{"compound": "ordered Sn₀.₂Si₀.₃Ge₀.₅", "space_group": "#44", "system": "uniaxial strain ∥ [010]: +1.5%", "method": "PBE0@PBE", "theoretical minimum direct energy gap [eV]": 1.432}
{"compound": "ordered Cd₀.₂₅Zn₀.₇₅S", "space_group": "#156", "method": "HSE06@PBE", "theoretical VBM–CBM gap [eV]": 2.70, "lab value": "Cd0.25Zn0.75S (alloy, P63mc): band gap 3.2 eV (film, optical absorption)"}
{"compound": "rhombohedral antimony", "space_group": "#166", "system": "biaxially strained by +1% in the (0001) plane", "method": "PBEsol+D3(BJ)", "remark": "doubtful", "DOS within ~0.2 eV of EF [states/eV per atom]": 0.080}
{"compound": "ordered In₀.₇₅Ga₀.₂₅Se₀.₇₅S₀.₂₅", "system": "2D sheet, +1.2% equibiaxial in-plane strain", "method": "PBE", "avg. NN distance rNN [Å]": 2.575, "z_max − z_min of the atomic positions [Å]": 5.257, "minimum first-shell distance around Ga [Å]": 2.513, "largest Ga–ligand distance in the first coordination shell [Å]": 2.670}
{"compound": "Al₂CS", "space_group": "#156", "method": "PET-OMat-S (machine-learned potential)", "lowest Γ-point phonon frequency excluding acoustic modes (imaginary reported as negative) [1/cm]": 150.8}
{"compound": "In2AlP2Sb", "space_group": "Imm2", "system": "+1.5% biaxial strain in the (100) plane, other dimensions held", "method": "PBEsol", "remark": "doubtful: the gap is so narrow that the bands may be crossed or inverted", "theoretical VBM–CBM gap [eV]": 0.08}
{"compound": "ordered Ba₀.₅Ca₀.₅WO₄", "space_group": "#82", "system": "same cell size and shape as BaSrW₂O₈", "method": "LDA", "remark": "doubtful", "CBM effective mass [m₀]": 1.96}
{"compound": "AlBNP", "space_group": "#187", "system": "uniaxial strain ∥ [112̄0]: -2%", "method": "PBE+D3(BJ)", "lattice constant c [Å]": 6.499, "mass density [g/cc]": 2.482, "avg. NN distance rNN [Å]": 1.808, "minimum first-shell distance around N [Å]": 1.809, "largest N–ligand distance in the first coordination shell [Å]": 1.816, "average strain perpendicular to the loading direction [%]": 0.344}
{"compound": "FeCoB2", "space_group": "Pmc21", "system": "-2.4% biaxial strain in the (001) plane", "method": "PBEsol", "largest Fe–ligand distance in the first coordination shell [Å]": 2.136, "strain along the (001) plane normal [%]": 2.964}
{"compound": "SnCl3", "space_group": "P-31m", "method": "vdW-DF-C09", "electronic density of states at the Fermi level N(EF) [states/eV per atom]": 1.018}
{"compound": "double perovskite LiBa2ReO6", "space_group": "Fm-3m", "method": "r2SCAN", "mass density [g/cc]": 6.988, "avg. NN distance rNN [Å]": 2.110, "lattice parameter a [Å]": 8.123, "⟨d⟩ from the Ba site to its 12 NNs [Å]": 2.876, "lab value": "a = 8.118 Å (cubic ordered perovskite)"}
{"compound": "Sc₂AlBiO₆", "space_group": "#146", "system": "R3 ordering, 25% unlike pairs", "method": "PBE", "remark": "doubtful: it includes the strain energy of another functional's geometry", "relative energy taking the R3 atomic ordering with 100% unlike-species pairs as zero [meV per atom]": -26.29}